With DFT (PBEsol), we obtain for rock-salt LaS in Fm-3m, cubic a cell volume per atom of 24 Å3/atom. Measurements on it find a volume of 25.08 Å³/atom (diffraction). Calculations on the hafnium zirconium nitride Hf3ZrN2 in Amm2, orthorhombic (at 5 GPa) with AM05 yield an average DOS within approximately ±0.2 eV of the Fermi level of 0.429 states/eV per atom. Calculations on ilmenite-type ZnSiO3 in R-3, rhombohedral with r²SCAN+rVV10 (remark: doubtful: it includes the strain energy of another functional's geometry) yield an energy relative to the Imm2 phase of -79.58 meV/atom. Calculations on Na2SeO3 in P321 (+0.75% biaxial strain in the (0001) plane) with DFT (PBEsol) yield a lattice strain perpendicular to the (0001) planes of -0.404 %.